Simulation summary

LiFeF3 (space group Cmc2_1, No. 36) by r2SCAN+U → maximum magnetic moment on an individual atom 3.43 μ_B, spontaneous magnetization 0.00 T, E(lowest non-FM order) − E(FM) -10 meV per magnetic atom
LaHg2 (space group P6/mmm, No. 191) by DFT-r2SCAN (remark: the magnetic order is undecided) → maximum magnetic moment on an individual atom 0.12 μ_B, spontaneous magnetization 0.03 T, spin polarization ratio at the Fermi energy (absolute value) 23 %, E(lowest non-FM order) − E(FM) -1 meV per magnetic atom
MnAl3 (space group Pm-3m, No. 221) by DFT-r2SCAN → maximum magnetic moment on an individual atom 3.36 μ_B, spontaneous magnetization 0.00 T, spin polarization ratio at the Fermi energy (absolute value) 0.00 %, E(lowest non-FM order) − E(FM) -67 meV per magnetic atom
FeRh3 (space group P6_3/mmc, No. 194) by DFT-r2SCAN → maximum magnetic moment on an individual atom 3.36 μ_B, spontaneous magnetization 0.00 T, spin polarization ratio at the Fermi energy (absolute value) 0.00 %, E(lowest non-FM order) − E(FM) -73 meV per magnetic atom
Ti3O5 (trititanium pentoxide) (space group C2/m, No. 12) by DFT-r2SCAN → maximum magnetic moment on an individual atom 0.23 μ_B, spontaneous magnetization 0.00 T, spin polarization ratio at the Fermi energy (absolute value) 0.00 %, E(lowest non-FM order) − E(FM) -4 meV per magnetic atom
Co13Ni16 (space group I-43m, No. 217) by DFT-r2SCAN → maximum magnetic moment on an individual atom 2.03 μ_B, spontaneous magnetization 1.31 T, spin polarization ratio at the Fermi energy (absolute value) 69 %, E(lowest non-FM order) − E(FM) 36 meV per magnetic atom
Ti2V (space group I4/mmm, No. 139) by DFT-r2SCAN → maximum magnetic moment on an individual atom 2.16 μ_B, spontaneous magnetization 0.00 T, spin polarization ratio at the Fermi energy (absolute value) 0.00 %, E(lowest non-FM order) − E(FM) -190 meV per magnetic atom
L12 Fe3Ge by r2SCAN+rVV10 → maximum magnetic moment on an individual atom 2.71 μ_B, spontaneous magnetization 1.86 T, spin polarization ratio at the Fermi energy (absolute value) 19 %, E(lowest non-FM order) − E(FM) 158 meV per magnetic atom [measured: ordered moment 2.2 μB (for Fe, by magnetisation measurements), saturation moment per atom 1.65 μB (cubic)]
Cs6ScS4 (space group P63mc) by r2SCAN+rVV10 → maximum magnetic moment on an individual atom 0.05 μ_B, spontaneous magnetization 0.00 T, spin polarization ratio at the Fermi energy (absolute value) 0.00 %
ZrTaO4 (space group P2_1/c, No. 14) by r2SCAN+rVV10 (remark: the magnetic order is undecided) → maximum magnetic moment on an individual atom 0.15 μ_B, spontaneous magnetization 0.08 T, spin polarization ratio at the Fermi energy (absolute value) 29 %, E(lowest non-FM order) − E(FM) 1 meV per magnetic atom
Ti3Co2Zn3 (space group R-3m, No. 166) by DFT-r2SCAN (remark: the magnetic order is undecided) → maximum magnetic moment on an individual atom 1.54 μ_B, spontaneous magnetization 0.00 T, spin polarization ratio at the Fermi energy (absolute value) 0.00 %, E(lowest non-FM order) − E(FM) -3 meV per magnetic atom
Mg2Co3Si (space group P6_3/mmc, No. 194) by DFT-r2SCAN → maximum magnetic moment on an individual atom 1.64 μ_B, spontaneous magnetization 0.00 T, spin polarization ratio at the Fermi energy (absolute value) 0.00 %, E(lowest non-FM order) − E(FM) -17 meV per magnetic atom
CuFeGaO4 (space group Imma, No. 74) by r2SCAN+U → maximum magnetic moment on an individual atom 3.99 μ_B, spontaneous magnetization 0.00 T, E(lowest non-FM order) − E(FM) -45 meV per magnetic atom
Ti5Bi4 (space group I4/m, No. 87) by DFT-r2SCAN → maximum magnetic moment on an individual atom 1.13 μ_B, spontaneous magnetization 0.30 T, spin polarization ratio at the Fermi energy (absolute value) 6 %, E(lowest non-FM order) − E(FM) 7 meV per magnetic atom
Ni2IO6 (space group Pnnm, No. 58) by r2SCAN+U → maximum magnetic moment on an individual atom 1.49 μ_B, spontaneous magnetization 0.36 T, spin polarization ratio at the Fermi energy (absolute value) 100 %, E(lowest non-FM order) − E(FM) 20 meV per magnetic atom
CuMn2(PO4)2 (space group P-1, No. 2) by r2SCAN+U → maximum magnetic moment on an individual atom 4.19 μ_B, spontaneous magnetization 0.68 T, E(lowest non-FM order) − E(FM) -28 meV per magnetic atom
D019 Ti3In by r2SCAN+rVV10 → maximum magnetic moment on an individual atom 0.82 μ_B, spontaneous magnetization 0.00 T, spin polarization ratio at the Fermi energy (absolute value) 0.00 %, E(lowest non-FM order) − E(FM) -26 meV per magnetic atom
Fe9Co7 (space group Pm-3m) by DFT-r2SCAN → maximum magnetic moment on an individual atom 3.04 μ_B, spontaneous magnetization 2.47 T, spin polarization ratio at the Fermi energy (absolute value) 27 %, E(lowest non-FM order) − E(FM) 115 meV per magnetic atom
Sr5V3O13 (space group P6_3/m, No. 176) by DFT-r2SCAN → maximum magnetic moment on an individual atom 0.89 μ_B, spontaneous magnetization 0.00 T, E(lowest non-FM order) − E(FM) -5 meV per magnetic atom
CaLaCr2O6 (space group Pmn2_1, No. 31) by r2SCAN+U → maximum magnetic moment on an individual atom 2.24 μ_B, spontaneous magnetization 0.00 T, E(lowest non-FM order) − E(FM) -32 meV per magnetic atom
Sr4V4O11 (space group C2, No. 5) by DFT-r2SCAN → maximum magnetic moment on an individual atom 1.40 μ_B, spontaneous magnetization 0.00 T, E(lowest non-FM order) − E(FM) -26 meV per magnetic atom
CoIn8 (space group P-62m, No. 189) by DFT-r2SCAN (remark: the magnetic order is undecided) → maximum magnetic moment on an individual atom 0.63 μ_B, spontaneous magnetization 0.00 T, spin polarization ratio at the Fermi energy (absolute value) 0.00 %, E(lowest non-FM order) − E(FM) -4 meV per magnetic atom
perovskite MnVO3 by DFT-r2SCAN (remark: the magnetic order is undecided) → maximum magnetic moment on an individual atom 4.01 μ_B, spontaneous magnetization 1.43 T, spin polarization ratio at the Fermi energy (absolute value) 100 %, E(lowest non-FM order) − E(FM) 1 meV per magnetic atom
NiTeO4 (space group I4_1md, No. 109) by r2SCAN+U → maximum magnetic moment on an individual atom 1.69 μ_B, spontaneous magnetization 0.00 T, E(lowest non-FM order) − E(FM) -24 meV per magnetic atom